According to rev-vdW-DF2, Mo2WO6 (P3m1) has an enthalpy of formation of -2.08 eV per atom. According to PET-OMat-S (machine-learned potential), zinc tin nitride (R3m) has an enthalpy of formation of 0.08 eV per atom. At the r²SCAN level, MgY2P2Br2 (R3m) shows an enthalpy of formation of -1.53 eV per atom. According to PET-OMat-S (machine-learned potential), VNbTiN3 (P-6m2) (P-6m2 atomic arrangement with 14% mixed pairs) has an enthalpy of formation of -1.26 eV per atom. According to GGA-PBEsol, SrCuOTe (Cmcm) has an enthalpy of formation of -1.10 eV per atom. At the GGA-PBE level, La2KRbSe4 (C2/m) shows an enthalpy of formation of -1.81 eV per atom. According to PET-OMat-S (machine-learned potential), SnBi (P63/mmc) has an enthalpy of formation of 0.09 eV per atom. At the PET-MAD-S 1.6 (machine-learned potential) level, NbTi2CN2 (Imm2) shows an enthalpy of formation of -1.49 eV per atom. At the SevenNet-0 (machine-learned potential) level, Al5BN6 (P3m1) shows an enthalpy of formation of -1.25 eV per atom. According to MACE-MPA-0 (machine-learned potential), MnAuSb (P4/nmm) has an enthalpy of formation of 0.04 eV per atom. At the r²SCAN level, SnZrBa2O6 (Fm-3m) shows an enthalpy of formation of -3.10 eV per atom. According to r²SCAN, HfPbSi2O8 (Imm2) has an enthalpy of formation of -2.48 eV per atom. According to vdW-DF-C09, BiGaMg10 (C2) has an enthalpy of formation of -0.05 eV per atom. According to GGA-PBEsol, nickel monosilicide (Fm-3m) has an enthalpy of formation of -0.04 eV per atom. When NiSi (Pnma) is measured, the formation enthalpy is -86.3 kJ/mol, or -0.447 eV/atom. According to GGA-PBE, AgLi2P (P63/mmc) has an enthalpy of formation of -0.51 eV per atom. At the GGA-PBEsol level, VHf2O6 (P-3m1) shows an enthalpy of formation of -3.00 eV per atom.